First-principles data

Calculations on Cr5Ge3 in I4/mcm with PBE0 (remark: in its own antiferromagnetic order) yield a net magnetic moment μ of 0.0 Bohr magnetons per atom.

Calculations on HoMnO3 in P63cm with SCAN yield an E_f of -3.1 eV/atom.

With revTPSS, we obtain for Mn3Si in Fm-3m a m_spin(Mn) of 2.43 μB. As measured, it has an ordered moment of 1.72 μB (DO3, for Mn, B site).

Calculations on ZrSe3 in P2_1/m with HSEsol yield a V/N of 24 A^3/atom. As measured, it has a volume of 23.74 Å³/atom (diffraction).

With revPBE+D3, we obtain for GaMo4S8 in F-43m a lattice parameter a of 9.611 Å. As measured, it has a = 9.74 Å (diffraction).

Calculations on β-SrCN2 in R-3m with HSEsol yield a V/N of 17 A^3/atom. When SrCN2 (R-3m) is measured, the volume is 17.12 Å³/atom (293 K, diffraction).

With r2SCAN0, we obtain for Rb3Ti3O20P5 in Pca2_1 (at the r2SCAN geometry) a calculated direct band gap of 5.45 eV. Measurements on Rb3Ti3O20P5 (Pca21) find a band gap of 3.54 eV (orthorhombic, UV-Vis diffuse reflectance).

With HSE06+D3, we obtain for rock-salt EuTe in Fm-3m an elastic stiffness c33 of 110 GPa, an elastic stiffness c44 of 16.1 GPa and an elastic stiffness c66 of 16.1 GPa. When it is measured, the C44 is 16.3 GPa (77.6 K).

With r2SCAN meta-GGA, we obtain for monoclinic Ti2La2O7 (at the r2SCAN+rVV10 geometry) a high-frequency relative permittivity of 5.21.

Calculations on MoBr3 in Pmmn with HSE06 hybrid DFT yield an E_f of -0.8 eV/atom. When MoBr3 (phase not stated) is measured, the formation enthalpy is -284 kJ/mol, or -0.736 eV/atom (298 K).

Calculations on hcp Tm with revPBE+D3 yield a bulk modulus K of 47 GPa. Experiment gives it a bulk modulus of 44.5 GPa (hcp, 300 K).

With OFR2, we obtain for luberoite (Pt5Se4) a lattice parameter a of 6.562 Å, a b-axis lattice constant of 4.645 Å, a unit-cell parameter c of 11.147 Å and a unit-cell angle β of 101.32 degrees. As measured, Pt5Se4 (P21/c) has a = 6.584, b = 4.602, c = 11.1 Å (single crystal, X-ray diffraction, on the paper's own axes).

Calculations on α-InCl in P213 with r2SCAN+D4 yield a lattice parameter a of 12.457 Å. In the lab, it shows a = 12.37 Å (cubic).

With r2SCAN, harmonic, we obtain for T′-phase CuNd2O4 (remark: without LO-TO splitting) an ω_max(Γ) of 514 1/cm. Experimentally, CuNd2O4 (I4/mmm) has a highest zone-centre phonon of 510 cm⁻¹ (single crystal, 300 K, infrared reflectance).

With rev-vdW-DF2, we obtain for TlAsSe2 in P2_1/c an E_f of -0.2 eV/atom.

With r2SCAN meta-GGA, we obtain for Cu2La in P6/mmm a cohesive energy per atom of 4.10 eV/atom.